Calculated properties

With LDA, we obtain for Ga2Te5 (gallium telluride) (space group No. 87) (+0.75% uniaxial strain along [100]) (remark: without LO-TO splitting) a top optical phonon of 231 cm⁻¹.

Calculations on the Zr-In compound Zr3In (space group No. 223) with PET-OMAD-S (machine-learned potential) (remark: without LO-TO splitting) yield a top optical phonon of 202 cm⁻¹.

Calculations on BaCu2Se2 (barium copper selenide) (space group No. 164) (on the lattice of SrCu2Se2) with HSE06 (remark: without LO-TO splitting) yield a top optical phonon of 204 cm⁻¹.

Calculations on K3Ag3Sb2 (potassium silver antimonide) (space group No. 166) with r²SCAN (remark: without LO-TO splitting) yield a top optical phonon of 200 cm⁻¹.

With r²SCAN, we obtain for Cu2InGaTe4 (copper indium gallium telluride) (space group No. 82) (remark: without LO-TO splitting) a top optical phonon of 266 cm⁻¹.

Calculations on the Sc-Cd-Pt compound ScCdPt4 (space group No. 216) with PBEsol (remark: without LO-TO splitting) yield a top optical phonon of 271 cm⁻¹.

Calculations on half-Heusler TiIrAs (space group No. 216) with HSE06 (remark: without LO-TO splitting) yield a top optical phonon of 263 cm⁻¹.

Calculations on SnB2TiO6 (space group No. 148) (-0.8% biaxial strain in the (11-20) plane) with r²SCAN (remark: without LO-TO splitting) yield a top optical phonon of 1232 cm⁻¹.

With r²SCAN, we obtain for Y6SnGeC2 (space group No. 225) (remark: without LO-TO splitting) a top optical phonon of 500 cm⁻¹.

With r²SCAN, we obtain for the Mn-Ir compound MnIr2 (space group No. 65) (+2.4% uniaxial strain along [010]) (remark: without LO-TO splitting) a top optical phonon of 244 cm⁻¹.

Calculations on Al4P2AsSb (space group No. 25) with PBEsol (remark: without LO-TO splitting) yield a top optical phonon of 399 cm⁻¹.

With HISS, we obtain for the La-Sc-Ni-Sn compound LaScNi2Sn2 (space group No. 164) (at 1 GPa) (remark: without LO-TO splitting) a top optical phonon of 245 cm⁻¹.

Calculations on Ni7Ag (space group Fm-3m) with EAM (force field) (remark: without LO-TO splitting) yield a top optical phonon of 311 cm⁻¹.

With r2SCAN+D3(BJ), we obtain for Sb2S3 (space group No. 14) (+0.8% biaxial strain in the (010) plane) (remark: without LO-TO splitting) a top optical phonon of 351 cm⁻¹.

With rVV10, we obtain for N (space group P-1) (remark: doubtful: the differences between the cells may be largely numerical noise or rounding; without LO-TO splitting) a top optical phonon of 2364 cm⁻¹. Measurements on N2 (Pa-3) find a highest zone-centre phonon of 2328 cm⁻¹ (Raman).

Calculations on Zr3N2 (space group R-3m) (+1.2% uniaxial strain along [1-100]) with r²SCAN (remark: without LO-TO splitting) yield a top optical phonon of 476 cm⁻¹.

With PBEsol, we obtain for MoRuSi (molybdenum ruthenium silicide) (space group No. 107) (remark: without LO-TO splitting) a top optical phonon of 373 cm⁻¹.

Calculations on NaIrSe2 (space group P-3m1) with PET-OMat-S (machine-learned potential) (remark: without LO-TO splitting) yield a top optical phonon of 217 cm⁻¹.

Calculations on CsPdBr3 (cesium palladium bromide) (space group No. 12) (+4.5% biaxial strain in the (100) plane, other dimensions held) with PBEsol (remark: without LO-TO splitting) yield a top optical phonon of 264 cm⁻¹.

Calculations on TaHfC2 (space group R3m) with SevenNet-0 (machine-learned potential) (remark: without LO-TO splitting) yield a top optical phonon of 660 cm⁻¹.

With PBEsol, we obtain for Sr2ScLaIr (space group P4/mmm) (remark: without LO-TO splitting) a top optical phonon of 171 cm⁻¹.

Calculations on Pb2ScNbO6 (space group Fm-3m) (on the lattice of Pb2AlNbO6) with r²SCAN (remark: without LO-TO splitting) yield a top optical phonon of 970 cm⁻¹.

Calculations on Ga5PAs4 (space group No. 82) with PET-OMAD-S (machine-learned potential) (remark: without LO-TO splitting) yield a top optical phonon of 344 cm⁻¹.

Calculations on Rb2NaGaI4 (rubidium sodium gallium iodide) (space group No. 10) (at 2 GPa) with r²SCAN (remark: without LO-TO splitting) yield a top optical phonon of 146 cm⁻¹.

With PET-OMat-S (machine-learned potential), we obtain for ZrV5O3 (space group P31m) (on the lattice of ZrAg5O3) (remark: without LO-TO splitting) a top optical phonon of 342 cm⁻¹.

With r2SCAN+D3(BJ), we obtain for PtN2O2 (space group No. 166) (remark: without LO-TO splitting) a top optical phonon of 2421 cm⁻¹.

Calculations on CaRu2GeAs (space group No. 107) (-0.5% biaxial strain in the (100) plane) with PBEsol (remark: without LO-TO splitting) yield a top optical phonon of 291 cm⁻¹.

With rVV10, we obtain for TiSnTaS6 (titanium tin tantalum sulfide) (space group No. 156) (remark: without LO-TO splitting) a top optical phonon of 363 cm⁻¹.

With PBEsol, we obtain for L12 VRh3 (+2.4% uniaxial strain along [001], other dimensions held) (remark: without LO-TO splitting) a top optical phonon of 224 cm⁻¹.

Calculations on Rb2TlKH4 (rubidium thallium potassium hydride) (space group No. 65) with PBEsol (remark: without LO-TO splitting) yield a top optical phonon of 800 cm⁻¹.

Calculations on the Ti-Rh-Cu-Al compound TiRhCuAl (space group No. 216) with PBEsol (remark: without LO-TO splitting) yield a top optical phonon of 300 cm⁻¹.

With r²SCAN, we obtain for LuCu2GaS4 (space group I-4) (remark: without LO-TO splitting) a top optical phonon of 341 cm⁻¹.